First-principles data

Calculations on the tetragonal LaSi$_2$TaO$_8$ (100) surface (No. 119) (6.9 Å thick layer) with PBE yield a VBM depth below vacuum of 7.3 eV.
With HSE06@PBE, we obtain for low quartz (SiO$_2$) a theoretical electronic band gap of 7.5 eV. Experiment gives it a band gap of 9.0 eV (quartz, approximate).
Calculations on Cu4Zn (P-6m2) with PBE (remark: doubtful) yield a mean density of states in a window of roughly ±0.4 eV centred on E$_F$ of 0.307 states/eV per atom.
Calculations on hexagonal Au$_3$Zn (No. 187) with LDA yield a mean density of states in a window of roughly ±0.4 eV centred on E$_F$ of 0.286 states/eV per atom.
Calculations on an atomically thin sheet of trigonal PtS$_2$ (No. 164) (1 layer thick) with HSE06 yield a theoretical minimum vertical band gap of 2.836 eV.
Calculations on an atomically thin sheet of monoclinic ordered SnSe$_{1.25}$S$_{0.75}$ (No. 8) (2-layer slab) with r2SCAN+D3(BJ) yield a cleavage energy E$_{cl}$ of 0.3 J m⁻².
With r2SCAN+D3(BJ), we obtain for a substitutional Se impurity at the S site (next to 3 Mo) in hexagonal TiMoS$_4$ (No. 187) (substituted fraction x = 1/16) a mean density of states in a window of roughly ±0.4 eV centred on E$_F$ of 0.184 states/eV per atom.
With LDA, we obtain for the zinc-blende InP (110) surface (12.4 Å thick layer) a VBM depth below vacuum of 5.3 eV. Experiment gives it an ionisation energy of 5.69 eV ((110) face, photoelectric threshold).
With HSE06, we obtain for the rock-salt PbSe (110) surface (4.4 Å thick layer) an electron affinity of 3.0 eV. When PbSe (Fm-3m) is measured, the electron affinity is 4.2 eV.
With r2SCAN, we obtain for hexagonal Ir$_3$Pt (No. 194) (remark: doubtful: it includes the strain energy of another functional's geometry) a formation energy per atom of 0.2 eV atom⁻¹.
With PBE, we obtain for the monoclinic TiTa$_2$Nb$_2$N$_5$ (100) surface (No. 12) (10.4 Å thick layer) (remark: doubtful: it includes the strain energy of another functional's geometry) a specific surface energy of 1.8 J m⁻².
Calculations on a neutral Mg monovacancy (site 1 of 2) in hexagonal Mg$_2$Ag$_3$In$_3$ (No. 187) (24-atom cell, chemical potentials of the pure elements) with PBEsol (remark: doubtful: it includes the strain energy of another functional's geometry) yield a formation energy E$_f$ of 0.5 eV.
With AM05, we obtain for the trigonal GaAl$_2$P$_3$ (11-20) surface (No. 156) (3.9 Å thick layer) an electron affinity of 3.5 eV.
With LDA, we obtain for monoclinic YScAl$_3$N$_5$ (No. 8) a conduction-band effective mass of 0.42 m_0.
Calculations on In4N3BrCl2 (Cm) with PBEsol yield a volume per atom of 21 Å³/atom.
With MACE-MPA-0 (machine-learned potential), we obtain for hexagonal In$_2$GaAlO$_6$ (No. 187) a formation energy per atom of -2.2 eV atom⁻¹.
Calculations on the (11-20) surface of GaBP2 (P3m1) (5.2 Å film) with LDA yield an electron affinity of 5.4 eV.
Calculations on a neutral H interstitial in SnSi2Ge3 (P3m1) (48-atom cell, from the pure elements) with PET-OMat-S (machine-learned potential) yield a formation energy E$_f$ of 1.1 eV.
Calculations on Si_Sb (3-fold site) in Sb2SSeTe (R3m) (1/14 substitution) with PBE+D3(BJ) yield a net μ$_{spin}$ per cell of 1 Bohr magnetons and a max. atomic spin moment m$_s$ of 0.159 Bohr magnetons.
With HSE06, we obtain for a neutral Pd-on-Pt antisite in monoclinic PtPdTe$_4$ (No. 14) (24-atom simulation cell) a theoretical ε(lowest unoccupied) − ε(highest occupied) of 0.037 eV.
Calculations on a neutral Zn vacancy in ZnMn2Se4 (I41/amd) (28-atom cell) with PBE yield a mean density of states in a window of roughly ±0.4 eV centred on E$_F$ of 0.443 states/eV per atom, a spin polarization around the Fermi energy of 58.94 %, a net μ$_{spin}$ per cell of 29.89 Bohr magnetons and a max. atomic spin moment m$_s$ of 3.706 Bohr magnetons.
With r2SCAN+rVV10, we obtain for a (10-10) film of NiAs (about 9 Å thick, with Bi for the outermost As) a work function of 4.2 eV.
With PET-MAD-S 1.6 (machine-learned potential), we obtain for trigonal Hf$_2$TiC$_3$ (No. 164) (remark: without LO-TO splitting) an ω$_{max}$(Γ) of 679 cm-1.
With MACE-MPA-0 (machine-learned potential), we obtain for the tetragonal TiVMnCo (110) surface (No. 99) (8.2 Å thick layer) a specific surface energy of 2.3 J m⁻².
With MEAM (force field), we obtain for tetragonal FeCoNi (No. 107) a volume per atom of 11 Å³/atom.
With r2SCAN, we obtain for monoclinic Li$_6$Hf$_2$O$_7$ (No. 15) (remark: doubtful: it includes the strain energy of another functional's geometry) a formation energy per atom of -2.9 eV atom⁻¹.
With PBEsol, we obtain for monoclinic SnGeSi$_2$O$_8$ (No. 6) a hole eff. mass (directional harmonic avg.) of 1.371 m_0, a G$_{VRH}$ of 142.8 GPa, a Hill-averaged Young's modulus of 358.9 GPa, a highest Gamma-point phonon wavenumber of the calculated cell of 874.8 cm-1, a mixing enthalpy with respect to Pmn21 GeSiO$_4$ and Pmn21 SnSiO$_4$ of 16.33 meV atom⁻¹ and a polycrystalline Poisson's ratio ν (Hill average) of 0.257.
With rigid-ion Morse (force field), we obtain for the monoclinic ordered Sn$_{0.5}$Ge$_{0.5}$O$_2$ (010) surface (No. 14) (7.0 Å thick layer) a specific surface energy of 2.1 J m⁻².
Calculations on the (11-20) surface of LaYO3 (P3m1) (7.6 Å film) with optB88-vdW (remark: doubtful: it includes the strain energy of another functional's geometry) yield a specific surface energy of 1.4 J m⁻².
Calculations on a substitutional Nb impurity at the Hf site in trigonal HfTi$_2$N$_3$ (No. 164) (substituted fraction x = 1/4) with PBE yield a lattice parameter along the a axis of 3.078 Å, a c of 7.499 Å, an average nearest-neighbor distance at the 6-coordinate dopant site of 2.233 Å and a relative change in mean atomic volume of -0.837 %.
With r2SCAN, we obtain for L12-ordered Au$_3$Cu (remark: doubtful) a mean density of states in a window of roughly ±0.2 eV centred on E$_F$ of 0.320 states/eV per atom.
With r2SCAN, we obtain for tetragonal NiZn a mean density of states in a window of roughly ±0.4 eV centred on E$_F$ of 0.335 states/eV per atom.